Crystal & Symmetry & Case & Theory & Remark & Atomic volume [A^3/atom] & measured \\
\hline
HfZr$_{3}$Ti$_{2}$N$_{6}$ & P$\bar{3}$m1, trigonal & - & HSE12 & - & 11 & - \\
RbAu$_{3}$Te$_{2}$ & P$\bar{3}$m1, trigonal & - & PBEsol+D3(BJ) & doubtful: it relaxed to a cell whose proportions differ from the given one's by over 8% & 28 & - \\
MgCdZn$_{2}$S$_{4}$ & P$\bar{4}$2m, tetragonal & - & LDA & - & 21 & - \\
RbKZnO2 & I4mm & - & LDA & - & 20 & - \\
V$_{2}$O$_{5}$ & P$\bar{1}$, triclinic & -1% uniaxial strain along [100] & PET-OMat-S+D3(BJ) (machine-learned potential) & - & 13 & unstrained V2O5 (Pmmn): volume = 12.65 Å³/atom (diffraction) \\
CuGaSeTe & I2$_{1}$2$_{1}$2$_{1}$, orthorhombic & - & GGA-PBEsol & - & 24 & - \\
RuAu & P4/nmm, tetragonal & - & r²SCAN & - & 16 & - \\
SrGaAlS$_{4}$ & P4/nbm, tetragonal & - & r²SCAN & - & 24 & - \\
sphalerite (ZnS) & - & - & GGA-PBEsol & - & 19 & volume = 20.51 Å³/atom (diffraction) \\
TaPtAl & Imma, orthorhombic & - & GGA-PBEsol & - & 15 & - \\
Ga$_{2}$BiSbS$_{8}$ & Cmmm, orthorhombic & - & r²SCAN & - & 22 & - \\
VFeB$_{2}$ & Amm2, orthorhombic & at 10 GPa & r²SCAN & - & 8 & - \\
Zr$_{2}$NbVN$_{4}$ & Pmm2, orthorhombic & - & GGA-PBEsol & - & 11 & - \\
wolframite InTaO$_{4}$ & P2/c, monoclinic & - & r²SCAN & - & 12 & volume = 11.98 Å³/atom (diffraction) \\
SnHfO$_{3}$ & R3m, rhombohedral & - & r²SCAN & - & 14 & - \\
Ti$_{6}$O & P$\bar{3}$1m, trigonal & -2% uniaxial strain along [11-20] & HISS & - & 15 & unstrained Ti6O (P-31m): volume = 15.43 Å³/atom (diffraction) \\
ordered PbGe$_{1.5}$Si$_{1.5}$ & Pm, monoclinic & - & LDA & - & 25 & - \\
CaBiO$_{2}$Cl & Cmcm, orthorhombic & - & GGA-PBEsol & - & 18 & - \\
NbAuAl$_{2}$ & P4/mmm, tetragonal & - & LDA & - & 16 & - \\
TlRb2CO3F & P2_1/m, No. 11 & - & SevenNet-0 (machine-learned potential) & - & 20 & - \\
Cu2HgSnTe4 & I-42m & +2.25% biaxial strain in the (001) plane & PET-MAD-S 1.6 (machine-learned potential) & - & 31 & - \\
CaAgCuSi$_{2}$ & I$\bar{4}$m2, tetragonal & at 6 GPa & HSE06 & - & 17 & - \\
Cs$_{4}$BiAsSb$_{4}$ & Fmm2, orthorhombic & - & GGA-PBEsol & - & 46 & - \\
NbNiRhAl$_{3}$ & I4/mmm, tetragonal & - & r²SCAN & - & 14 & - \\